DFT results

* monoclinic Ga$_{5}$InTe$_{5}$Se (Cm), sheet, 1L: PBE+D3(BJ) mean NN distance 2.579 Å, out-of-plane distance between the outermost atoms 5.494 Å, unit-cell edge length a 4.078 Å, unit cell dimension b 23.45 Å
* wurtzite InN (P63mc), Ga substituting for In, 1 in 18: PBEsol ΔE$_{sub}$ -0.90 eV
* trigonal Al$_{2}$NP (P3m1): PBE unit-cell edge length a 3.486 Å, lattice parameter c 5.794 Å
* MgZnGe2O6 (R3), Bi substituting for Zn, 1 in 4: PBEsol unit-cell edge length a 5.055 Å, lattice parameter c 14.08 Å, mean distance between the dopant and its 3 nearest neighbours 2.232 Å, change in average atomic volume 5.327 %
* antiperovskite Sr3PbO (Pm-3m), neutral Pb vacancy, 40-atom cell, from the pure elements: optB86b-vdW (remark: doubtful: it includes the strain energy of another functional's geometry) defect formation energy 3.67 eV
* tetragonal CeO$_{2}$ (I4$_{1}$/amd), (100) facet, thickness t = 6.4 Å: LDA CBM depth below vacuum 3.66 eV [lab value: CeO2 (Fm-3m): electron affinity = 4 eV (from conduction band minimum versus vacuum)]
* rock-salt SnSe (Fm-3m), (001) surface, 9.1 Å film: PBE calculated smallest valence-to-conduction band gap at the same k-point 0.391 eV [lab value: bulk SnSe (orthorhombic (GeS-type, Pnma)): smallest direct gap = 1.07 eV (single crystal, 20 K, photoreflectance)]
* monoclinic Al$_{2}$Ga$_{3}$InN$_{6}$ (Pm), neutral Ga vacancy (site 1 of 3), supercell size: 24 atoms: HSE06 calculated largest eigenvalue gap in the neighborhood of the Fermi level 1.268 eV, calculated ε(lowest unoccupied) − ε(highest occupied) 1.268 eV, total spin magnetic moment of the cell 3 Bohr magnetons, largest single-site spin moment (m$_{max}$) 0.564 Bohr magnetons
* beta-Si$_{3}$N$_{4}$: PBE+D3 calculated largest eigenvalue gap in the neighborhood of the Fermi level 4.308 eV, calculated ε(lowest unoccupied) − ε(highest occupied) 4.308 eV [lab value: Si3N4 (amorphous): band gap = 5.0 eV (approximate value)]
* PbZr3O4F6 (Fm-3m): SevenNet-0 (machine-learned potential) formation enthalpy -3.28 eV atom⁻¹
* triclinic SnGe$_{3}$Si$_{12}$ (P1), neutral Cu in an interstitial position, 32-atom simulation cell, with respect to the elemental phases: PBE (remark: doubtful: it includes the strain energy of another functional's geometry) defect formation energy 1.45 eV
* trigonal Ni$_{2}$Pd (P$\bar{3}$m1): MEAM (force field) single-crystal elastic constant C44 64.17 GPa, Poisson's ratio (Hill) 0.329, longitudinal wave velocity of the polycrystalline aggregate 5.343 km/s, aggregate shear-wave velocity V$_{S}$ 2.695 km/s, Θ$_{D}$ (elastic) 387.9 K
* rhombohedral AlLaSc$_{2}$O$_{6}$ (R3), Cd at the Al position, substituted fraction x = 1/4: PBE ΔE$_{sub}$ 5.78 eV
* hexagonal Al$_{2}$SeS (P$\bar{6}$m2), C at the Al position (next to 1 Al and 3 S), substituted fraction x = 1/16: LDA (remark: doubtful) total spin magnetic moment of the cell 0.000 Bohr magnetons, largest single-site spin moment (m$_{max}$) 0.000 Bohr magnetons
* Ti2SiGe (C2/m), (010) surface, 7.3 Å film: PW91 work function Φ 3.99 eV
* hexagonal Mn$_{3}$Cd$_{2}$O$_{8}$ (P6$_{3}$mc), F at the O position (next to 3 Mn), substituted fraction x = 1/16: PBE calculated largest eigenvalue gap in the neighborhood of the Fermi level 0.565 eV, calculated ε(lowest unoccupied) − ε(highest occupied) 0.565 eV
* rhombohedral BiTlSe$_{2}$ (R$\bar{3}$m), (11$\bar{2}$0) facet, thickness t = 6.5 Å: HSE03 (remark: doubtful: so small a gap may close between the k-points) calculated band gap 0.03 eV
* monoclinic Ga$_{2}$In$_{2}$SSe$_{3}$ (Cm), sheet, 1L: r²SCAN (remark: doubtful) E$_{vac}$ − E$_{VBM}$ 6.45 eV
* tetragonal Ni$_{2}$LuB$_{2}$C (I4/mmm), (100) facet, thickness t = 5.1 Å: r²SCAN work function Φ 4.22 eV
* YAlO3 (R3), neutral Li interstitial, 40-atom cell: PBE displacement d$_{max}$ of the most displaced host atom 0.213 Å
* CdMgZn2O4 (Pm): r²SCAN volume 12.9 Å^3/atom
* monoclinic Sb$_{2}$S$_{3}$ (C2/m), sheet, 1L: LDA CBM depth below vacuum 5.01 eV
* WGeSi (Fmm2), (010) surface, 20.9 Å film: PBE calculated band gap 0.00 eV
* trigonal TiHf$_{2}$CN$_{2}$ (P3m1), S at the C position, substituted fraction x = 1/4: r²SCAN density of states within about 0.4 eV of the Fermi energy 0.296 states/eV per atom